| crystal | space group | method | result | measured |
|---|---|---|---|---|
| Al4PdNi3 | P4/mmm | r2SCAN meta-GGA | field gradient Vzz (Pd) 0.61 ×10²¹ V/m²; field gradient's asymmetry (Pd) 0.00; quadrupole coupling size (Pd) 9.69 MHz; highest NQR line (Pd) 2.91 MHz; field gradient Vzz (Al) -0.02 ×10²¹ V/m² | - |
| SrRbSbS4 | P21/m | r2SCAN+rVV10 | hole mass (along b) 0.30 m_e; hole mass (at 7° from a) 12 m_e; hole mass (at 7° from the normal to the ab plane) 28 m_e | - |
| GaInScY | F-43m | r2SCAN meta-GGA | electrons per atom (filled shells, In 5p) 2.3; band centre from the Fermi level (filled shells, In 5p) -2.47 eV; electrons per atom (filled shells, Ga 4s) 1.2; band centre from the Fermi level (filled shells, Ga 4s) -6.49 eV; electrons per atom (filled shells, Ga 4p) 2.3; band centre from the Fermi level (filled shells, Ga 4p) -2.46 eV | - |
| IrRhY2Ge2 | Pmc21 | r2SCAN meta-GGA | unscreened plasma energy of free electrons 2.74 eV; least unscreened plasma energy over polarisations 2.32 eV; lowest plasmon 16.65 eV; sunlight absorbed by an opaque piece 52 %; daylight through a 10 nm film 29 %; width of hyperbolic range 0.00 eV | - |
| AmCs3Sb2O6 | P-3m1 | r2SCAN meta-GGA | electron mass (in the ab plane) 2.5 m_e; electron mass (along c) 5.4 m_e | - |
| CaPd4InSn2 | R-3m | r2SCAN meta-GGA | states at the Fermi level per eV per atom of its element (Ca 3d) 0.24; states at the Fermi level per eV per atom of its element (Pd 4d) 0.19; states at the Fermi level per eV per atom of its element (In 5s) 0.061; states at the Fermi level per eV per atom of its element (In 5p) 0.17; states at the Fermi level per eV per atom of its element (Sn 5s) 0.087; states at the Fermi level per eV per atom of its element (Sn 5p) 0.46 | - |
| ZnCuCoLa2 | P21/m | r2SCAN meta-GGA | net magnetic moment 0.00 μB/atom | - |
| Al8Zr3Hf | P3m1 | r2SCAN meta-GGA | states at Fermi level with spin-orbit coupling 0.29 per eV per atom; cohesive energy with spin-orbit coupling 4.88 eV/atom | - |
| Ir2Rh2Fe | Immm | r2SCAN meta-GGA | electrons per atom (filled shells, Fe 3d) 6.5; band centre from the Fermi level (filled shells, Fe 3d) -3.57 eV; electrons per atom (filled shells, Rh 4d) 8.2; band centre from the Fermi level (filled shells, Rh 4d) -3.19 eV; electrons per atom (filled shells, Ir 5d) 7.9; band centre from the Fermi level (filled shells, Ir 5d) -3.64 eV | - |
| VCeLaN4 | Cmcm | r2SCAN meta-GGA | electrons per atom (filled shells, La 5d) 1.3; band centre from the Fermi level (filled shells, La 5d) -3.07 eV; electrons per atom (filled shells, La 4f) 0.2; band centre from the Fermi level (filled shells, La 4f) -2.04 eV; electrons per atom (filled shells, Ce 5d) 1.6; band centre from the Fermi level (filled shells, Ce 5d) -2.93 eV | - |
| PdIrNi6 | P4/mmm | r2SCAN meta-GGA | reflectance (450 nm) 67 %; reflectance (550 nm) 71 %; reflectance (633 nm) 71 %; reflectance (650 nm) 70 % | - |
| RuAs3 | P-1 | r2SCAN meta-GGA | elastic constant (C24) -15.3 GPa; elastic constant (C25) 2.7 GPa; elastic constant (C26) -31.0 GPa; elastic constant (C34) -1.5 GPa; elastic constant (C35) -13.5 GPa; elastic constant (C36) -1.8 GPa | - |
| AlAmO3 | I4/mcm | r2SCAN meta-GGA | sizes of spin moments (with spin-orbit coupling, Am) 5.38 μB; net spin moment (with spin-orbit coupling) 5.84 μB per formula unit | - |
| Ca3Si2As4 | P21/c | r2SCAN meta-GGA | volume 23.8 Å³/atom | volume 23.92 Å³/atom (diffraction) |
| Pd3Ca2As2 | C2/m | r2SCAN meta-GGA | colour CIELAB (L*) 72; colour CIELAB (a*) 4; colour CIELAB (b*) 4; colour CIELAB (C*) 6 | - |
| TaVNiIr | Pmmm | r2SCAN meta-GGA | colour CIELAB (L*) 82; colour CIELAB (a*) 0.00; colour CIELAB (b*) 4; colour CIELAB (C*) 4 | - |
| ThIn2PbTe4 | P2/m | r2SCAN+rVV10 | mean Bader charge (Pb) 0.74 e; mean Bader charge (In) 0.54 e; mean Bader charge (Th) 1.98 e; mean Bader charge (Te) -0.95 e | - |
| Zn7Ag2Y3 | R-3m | r2SCAN meta-GGA | formation energy -0.34 eV/atom | - |
| AlRhYb | Pnma | r2SCAN meta-GGA | volume 18.7 Å³/atom | volume 18.35 Å³/atom (293 K, diffraction) |
| Al7Ag2Y2La | R-3m | r2SCAN meta-GGA | states at the Fermi level 0.39 per eV per atom | - |
| Ga2Pd4Sr | P42/mnm | r2SCAN meta-GGA | unscreened plasma energy of free electrons 4.55 eV; least unscreened plasma energy over polarisations 4.06 eV; plasmonic quality −ε1/ε2 at 633 nm 0.37; sunlight absorbed by an opaque piece 37 %; daylight through a 10 nm film 27 %; width of hyperbolic range 0.00 eV | - |
| FeMn2Hf3 | P4/mmm | r2SCAN meta-GGA | net magnetic moment 0.00 μB/atom | - |
| LaNaSiS4 | P21 | r2SCAN meta-GGA | electron mass (along b) 1.5 m_e; electron mass (at 15° from [10−1]) 2.1 m_e; electron mass (at 3° from [101]) 4.2 m_e | - |
| PtCs3H5 | P4/mbm | r2SCAN meta-GGA | mean Bader basin volume (Cs) 38.7 Å³; mean Bader basin volume (Pt) 31.7 Å³; mean Bader basin volume (H) 11.8 Å³ | - |